First-principles data

Task: estimate the GGA-PBE result for rock-salt rubidium chloride.
Answer: VRH Poisson's ratio 0.271, longitudinal sound velocity vl (polycrystalline) 3.024 km/s, transverse acoustic velocity vT in polycrystalline form 1.694 km/s and elastic Debye temperature θD 167.6 K
In experiments on RbCl (Fm-3m), the Poisson's ratio is 0.295 (rock salt, 298 K, Hill average of single-crystal elastic constants, ultrasonic pulse), the longitudinal speed of sound is 3.056 km/s (rock salt, 295 K, Hill average from single-crystal stiffnesses, ultrasonic pulse), the transverse speed of sound is 1.658 km/s (rock salt, 298 K, Hill average of single-crystal elastic constants, ultrasonic pulse) and the Debye temperature is 165 K (calorimetric, limit T to 0 K).

Q: What does GGA-PBE give for cubic potassium manganese fluoride (remark: not the ground state)?
A: The VRH Poisson's ratio is 0.315, the longitudinal sound velocity vl (polycrystalline) is 5.474 km/s, the transverse acoustic velocity vT in polycrystalline form is 2.844 km/s and the elastic Debye temperature θD is 381.5 K.
In experiments on it, the Poisson's ratio is 0.294 (perovskite, single crystal, 298 K, Hill average of single-crystal constants, ultrasonic pulse), the longitudinal speed of sound is 5.62 km/s (perovskite structure, polycrystal), the transverse speed of sound is 3.014 km/s (cubic perovskite, 298 K, Hill average of single-crystal elastic constants, ultrasonic pulse) and the Debye temperature is 418 K (295 K, from elastic constants).

Task: estimate the revPBE result for B1 sodium chloride (lattice fixed to that of AgCl).
Answer: VRH Poisson's ratio 0.259, longitudinal sound velocity vl (polycrystalline) 4.632 km/s, transverse acoustic velocity vT in polycrystalline form 2.641 km/s and elastic Debye temperature θD 305.8 K
In the lab, unstrained NaCl (Fm-3m) shows a Poisson's ratio of 0.24 (Voigt average from experimental elastic constants), a longitudinal speed of sound of 4.666 km/s (isotropic speed) and a Debye temperature of 320 K (from elastic constants). In the lab, unstrained NaCl (rock salt, Fm-3m) shows a transverse speed of sound of 2.612 km/s (300 K, Hill average from single-crystal constants, ultrasonic pulse).

Q: What does GGA-PBEsol give for vacancy-ordered double perovskite Rb2SnBr6 (Fm-3m) (on the lattice of K2SnBr6)?
A: The VRH Poisson's ratio is 0.292, the longitudinal sound velocity vl (polycrystalline) is 2.425 km/s, the transverse acoustic velocity vT in polycrystalline form is 1.315 km/s and the elastic Debye temperature θD is 137.0 K.

Task: estimate the GGA-PBEsol result for face-centered cubic lithium (remark: doubtful).
Answer: VRH Poisson's ratio 0.319
When Li (bcc, Im-3m) is measured, the Poisson's ratio is 0.36 (polycrystal, derived from measured elastic moduli).

Task: estimate the GGA-PBE result for rock-salt YAs (Fm-3m).
Answer: VRH Poisson's ratio 0.226, longitudinal sound velocity vl (polycrystalline) 5.223 km/s, transverse acoustic velocity vT in polycrystalline form 3.107 km/s and elastic Debye temperature θD 351.5 K

Task: estimate the GGA-PBEsol result for BaTaO₃ (Pm3̄m, #221).
Answer: VRH Poisson's ratio 0.292, longitudinal sound velocity vl (polycrystalline) 6.005 km/s, transverse acoustic velocity vT in polycrystalline form 3.256 km/s and elastic Debye temperature θD 454.2 K

Task: estimate the r²SCAN result for rock-salt ScN (Fm-3m).
Answer: VRH Poisson's ratio 0.187, longitudinal sound velocity vl (polycrystalline) 10.12 km/s, transverse acoustic velocity vT in polycrystalline form 6.281 km/s and elastic Debye temperature θD 914.3 K
In experiments on it, the Debye temperature is 721 K.

Task: estimate the r²SCAN result for magnesium sulfide (F4̄3m, #216).
Answer: VRH Poisson's ratio 0.343, longitudinal sound velocity vl (polycrystalline) 6.544 km/s, transverse acoustic velocity vT in polycrystalline form 3.201 km/s and elastic Debye temperature θD 378.1 K

Q: What does GGA-PBEsol give for lithium molybdate (Fd3̄m, #227)?
A: The VRH Poisson's ratio is 0.273, the longitudinal sound velocity vl (polycrystalline) is 5.617 km/s, the transverse acoustic velocity vT in polycrystalline form is 3.139 km/s and the elastic Debye temperature θD is 474.0 K.

Q: What does r²SCAN give for cubic perovskite PbMoO₃?
A: The VRH Poisson's ratio is 0.382, the longitudinal sound velocity vl (polycrystalline) is 5.506 km/s, the transverse acoustic velocity vT in polycrystalline form is 2.407 km/s and the elastic Debye temperature θD is 347.1 K.

Q: What does GGA-PBEsol give for half-Heusler YNiBi?
A: The VRH Poisson's ratio is 0.244, the longitudinal sound velocity vl (polycrystalline) is 4.235 km/s, the transverse acoustic velocity vT in polycrystalline form is 2.465 km/s and the elastic Debye temperature θD is 291.5 K.

Q: What does r2SCAN+rVV10 give for hexagonal close-packed nickel?
A: The VRH Poisson's ratio is 0.314, the longitudinal sound velocity vl (polycrystalline) is 6.073 km/s, the transverse acoustic velocity vT in polycrystalline form is 3.161 km/s and the elastic Debye temperature θD is 481.6 K.
Measurements on Ni (Fm-3m) find a longitudinal speed of sound of 5.6 km/s (approximate) and a transverse speed of sound of 3 km/s (approximate). Measurements on Ni (fcc, Fm-3m) find a Poisson's ratio of 0.3 (298 K). Measurements on Ni (phase not stated) find a Debye temperature of 450 K (limit as T approaches 0 K).

Task: estimate the LDA result for AlAs (Pa-3).
Answer: VRH Poisson's ratio 0.250, empirical Vickers hardness estimate 6.800 GPa, longitudinal sound velocity vl (polycrystalline) 5.722 km/s, transverse acoustic velocity vT in polycrystalline form 3.301 km/s and elastic Debye temperature θD 398.9 K
Experimentally, AlAs (F-43m) has a Poisson's ratio of 0.27 and a longitudinal speed of sound of 5.7 km/s (approximate, derived from GaAs/AlAs superlattice line frequencies with elastic model, along growth axis, Raman folded acoustic phonons). Experimentally, AlAs (cubic, F-43m) has a Debye temperature of 417 K (300 K). Experimentally, AlAs (zincblende, F-43m) has a Vickers hardness of 5 GPa.

Task: estimate the GGA-PBE result for PbF2 (Fm-3m).
Answer: VRH Poisson's ratio 0.349, longitudinal sound velocity vl (polycrystalline) 3.603 km/s, transverse acoustic velocity vT in polycrystalline form 1.736 km/s and elastic Debye temperature θD 221.9 K
Experiment gives PbF2 (Fm-3m) a Poisson's ratio of 0.33 (β), a longitudinal speed of sound of 3.431 km/s (fluorite, 300 K, Hill average of single-crystal elastic constants, ultrasonic pulse), a transverse speed of sound of 1.717 km/s (fluorite, 300 K, Hill average of single-crystal elastic constants, ultrasonic pulse) and a Debye temperature of 225 K (cubic, single crystal).

Q: What does r²SCAN give for cubic potassium hexabromorhenate (remark: not the ground state)?
A: The VRH Poisson's ratio is 0.281, the longitudinal sound velocity vl (polycrystalline) is 2.448 km/s, the transverse acoustic velocity vT in polycrystalline form is 1.350 km/s and the elastic Debye temperature θD is 141.5 K.